First-principles data

We ran HSE06 hybrid DFT on TlBeCl$_{3}$ [C2/m] and found that its a-axis lattice constant is 11.24 Å, its cell length b is 8.839 Å, its lattice parameter c is 5.516 Å, its density is 3.887 g/cc, its average nearest-neighbor distance ⟨d$_{NN}$⟩ is 2.247 Å and its β (conventional cell) is 94.64 °.

When Bi$_{2}$SnZn [I$\bar{4}$2d] is calculated with r2SCAN meta-GGA, the a-axis lattice constant is 6.511 Å and the lattice parameter c is 13.10 Å.

We ran r2SCAN meta-GGA on substitutional selenium on the antimony site in K$_{4}$Cu$_{2}$SbBi [Amm2] (on 1 of 4 sublattice sites) and found that its a-axis lattice constant is 6.319 Å, its cell length b is 10.55 Å, its lattice parameter c is 7.905 Å, its ⟨d⟩ from the doped site to its 2 NNs is 2.421 Å and its change in cell volume per atom is -1.073 %.

We ran r2SCAN meta-GGA on substitutional tin on the silicon site (site 4 of 5) in Ge$_{2}$Si$_{5}$C [Cm] (on 1 of 30 sublattice sites) and found that its a-axis lattice constant is 9.272 Å, its cell length b is 3.698 Å, its lattice parameter c is 8.947 Å, its ⟨d⟩ from the doped site to its 2 NNs is 2.353 Å and its change in cell volume per atom is 1.470 %.

We ran r2SCAN meta-GGA on substitutional rhenium on the tin site in Sn$_{6}$SiO$_{8}$ [F$\bar{4}$3m] (8.33% Re doping) and found that its a-axis lattice constant is 10.26 Å, its ⟨d⟩ from the doped site to its 2 NNs is 1.913 Å and its change in cell volume per atom is -2.903 %.

When HgIn$_{19}$Ti$_{8}$ [Cmmm] is calculated with r2SCAN meta-GGA, the a-axis lattice constant is 14.17 Å, the cell length b is 14.21 Å and the lattice parameter c is 5.965 Å.

We ran r2SCAN meta-GGA on substitutional cobalt on the silicon site in thortveitite-type In$_{2}$Si$_{2}$O$_{7}$ (on 1 of 8 sublattice sites) and found that its a-axis lattice constant is 6.655 Å, its cell length b is 8.669 Å, its lattice parameter c is 4.752 Å, its ⟨d⟩ from the doped site to its 4 NNs is 1.767 Å and its change in cell volume per atom is 1.379 %.

When InScS$_{3}$ [P2$_{1}$/m] is calculated with HSE06+D3, the a-axis lattice constant is 6.476 Å, the cell length b is 3.848 Å, the lattice parameter c is 10.04 Å, the density is 3.439 g/cc, the average nearest-neighbor distance ⟨d$_{NN}$⟩ is 2.461 Å and the β (conventional cell) is 98.83 °.

When Sn$_{2}$AuNi$_{5}$ [Ama2] is calculated with r2SCAN meta-GGA, the a-axis lattice constant is 8.686 Å, the cell length b is 5.316 Å and the lattice parameter c is 9.416 Å.

We ran r2SCAN meta-GGA on substitutional copper on the rhodium site in ZnRhScMg [F$\bar{4}$3m] (on 1 of 8 sublattice sites) and found that its a-axis lattice constant is 6.423 Å, its ⟨d⟩ from the doped site to its 8 NNs is 2.790 Å and its change in cell volume per atom is 0.103 %.

When IrHf$_{2}$ [Fd$\bar{3}$m] is calculated with r2SCAN meta-GGA, the a-axis lattice constant is 12.35 Å. When it is measured, a = 12.352 Å (Ti2Ni type).

We ran r2SCAN+D3(BJ) on Y$_{2}$SiI$_{2}$ [R$\bar{3}$m] and found that its a-axis lattice constant is 4.200 Å, its lattice parameter c is 31.73 Å, its density is 4.723 g/cc, its average nearest-neighbor distance ⟨d$_{NN}$⟩ is 2.985 Å and its average distance between Si and its 6 nearest neighbours is 2.878 Å.

We ran HSE06+D3 on Y$_{2}$CBr$_{2}$ [C2/m] and found that its a-axis lattice constant is 3.741 Å, its lattice parameter c is 29.66 Å, its density is 4.845 g/cc, its average nearest-neighbor distance ⟨d$_{NN}$⟩ is 2.674 Å and its average distance between Br and its 3 nearest neighbours is 2.886 Å.

We ran r2SCAN meta-GGA on Au substituting for Ru (next to 3 Ir and 9 Ru) in Ru3Ir [P-6m2] (1 in 27) and found that its a-axis lattice constant is 2.717 Å, its lattice parameter c is 8.618 Å, its ⟨d⟩ from the doped site to its 12 NNs is 2.742 Å and its change in cell volume per atom is 0.769 %.

When substitutional gallium on the boron site in chalcopyrite CuBS$_{2}$ (on 1 of 10 sublattice sites) is calculated with r2SCAN meta-GGA, the a-axis lattice constant is 5.016 Å, the lattice parameter c is 9.211 Å, the ⟨d⟩ from the doped site to its 4 NNs is 2.241 Å and the change in cell volume per atom is 3.036 %.

When substitutional platinum on the palladium site (site 1 of 3) in Sn$_{3}$CuPd$_{4}$Sr$_{2}$ [P$\bar{4}$m2] (on 1 of 16 sublattice sites) is calculated with r2SCAN meta-GGA, the a-axis lattice constant is 4.539 Å, the lattice parameter c is 10.77 Å, the ⟨d⟩ from the doped site to its 4 NNs is 2.655 Å and the change in cell volume per atom is -0.015 %.

We ran r2SCAN meta-GGA on NiFe$_{3}$ [Pm$\bar{3}$n] and found that its a-axis lattice constant is 4.535 Å.

When Ga$_{5}$MgO$_{8}$ [F$\bar{4}$3m] is calculated with r2SCAN meta-GGA, the a-axis lattice constant is 8.431 Å, the density is 5.552 g/cc, the average nearest-neighbor distance ⟨d$_{NN}$⟩ is 1.993 Å and the average distance between Ga and its 4 nearest neighbours is 2.005 Å.

When W$_{2}$P$_{3}$ [C2/m] is calculated with r2SCAN meta-GGA, the a-axis lattice constant is 12.72 Å, the cell length b is 3.219 Å, the lattice parameter c is 9.254 Å, the density is 9.833 g/cc, the average nearest-neighbor distance ⟨d$_{NN}$⟩ is 2.385 Å and the β (conventional cell) is 124.8 °.

We ran r2SCAN+D3(BJ) on substitutional arsenic on the sulfur site (next to 1 Hf and 2 Zr) in Zr$_{3}$HfS$_{4}$Se$_{4}$ [P3] (on 1 of 12 sublattice sites) and found that its a-axis lattice constant is 7.424 Å, its lattice parameter c is 6.006 Å, its ⟨d⟩ from the doped site to its 3 NNs is 2.637 Å and its change in cell volume per atom is -0.575 %.

When substitutional nickel on the copper site in CuPdYLa [F$\bar{4}$3m] (on 1 of 8 sublattice sites) is calculated with r2SCAN meta-GGA, the a-axis lattice constant is 7.147 Å, the ⟨d⟩ from the doped site to its 8 NNs is 3.046 Å and the change in cell volume per atom is -0.484 %.

We ran r2SCAN meta-GGA on substitutional silver on the ruthenium site in IrRuSrSi$_{2}$ [I$\bar{4}$m2] (on 1 of 5 sublattice sites) and found that its a-axis lattice constant is 4.165 Å, its lattice parameter c is 10.47 Å, its ⟨d⟩ from the doped site to its 4 NNs is 2.539 Å and its change in cell volume per atom is 0.404 %.

When NiMoTiHf [F$\bar{4}$3m] is calculated with r2SCAN meta-GGA, the a-axis lattice constant is 6.302 Å, the density is 10.11 g/cc, the average nearest-neighbor distance ⟨d$_{NN}$⟩ is 2.729 Å and the separation of the closest pair of atoms is 2.729 Å.

We ran DFT (PBEsol) on substitutional arsenic on the phosphorus site in MnBaP [P4/nmm] (on 1 of 8 sublattice sites) and found that its a-axis lattice constant is 3.787 Å, its lattice parameter c is 10.17 Å, its ⟨d⟩ from the doped site to its 4 NNs is 2.380 Å and its change in cell volume per atom is 1.004 %.

We ran r2SCAN meta-GGA on Sn substituting for Te in wurtzite ZnTe [P63mc] (1 in 18) and found that its a-axis lattice constant is 4.290 Å, its lattice parameter c is 7.168 Å, its ⟨d⟩ from the doped site to its 4 NNs is 2.632 Å and its change in cell volume per atom is -0.101 %.

When Sn substituting for In in Mg5Zn2In [Fmmm] (1 in 4) is calculated with r2SCAN meta-GGA (remark: doubtful: the k-mesh, or the interpolation on it, may be too coarse), the a-axis lattice constant is 9.880 Å and the cell length b is 10.20 Å.

We ran r2SCAN meta-GGA on Zn$_{2}$CaTeO$_{6}$ [R3] and found that its a-axis lattice constant is 5.329 Å and its lattice parameter c is 14.40 Å.

We ran r2SCAN meta-GGA on substitutional mercury on the indium site (9-fold site) in In$_{3}$PtLa [I4mm] (on 1 of 15 sublattice sites) and found that its a-axis lattice constant is 4.512 Å, its lattice parameter c is 12.15 Å, its average distance from the dopant site to its nearest neighbor is 2.691 Å and its change in cell volume per atom is -0.298 %.

When CaO$_{4}$Cl$_{2}$ [Ccce] is calculated with HSE06+D3, the a-axis lattice constant is 5.714 Å, the cell length b is 12.94 Å, the lattice parameter c is 5.683 Å, the density is 2.766 g/cc, the average nearest-neighbor distance ⟨d$_{NN}$⟩ is 1.682 Å and the mean interlayer distance is 6.470 Å. Measurements on CaO4Cl2 (Ccce) find a = 5.743, b = 12.6, c = 5.74 Å (293 K, diffraction, on the paper's own axes). Measurements on CaO4Cl2 (phase not stated) find a density of 2.71 g/cm³ (298 K).

We ran r2SCAN+rVV10 on substitutional iodine on the sulfur site (site 1 of 4) in 6R-TaS$_{2}$ (2.78% I doping) and found that its a-axis lattice constant is 3.356 Å, its lattice parameter c is 36.44 Å, its ⟨d⟩ from the doped site to its 3 NNs is 2.898 Å and its change in cell volume per atom is 1.998 %.

When Al$_{3}$CoRu$_{2}$ [P$\bar{3}$m1] is calculated with r2SCAN meta-GGA, the a-axis lattice constant is 4.152 Å and the lattice parameter c is 5.092 Å.

When substitutional lithium on the niobium site in A15 Nb$_{3}$Te (8.33% Li doping) is calculated with r2SCAN meta-GGA, the a-axis lattice constant is 5.260 Å, the ⟨d⟩ from the doped site to its 14 NNs is 3.057 Å and the change in cell volume per atom is -0.601 %.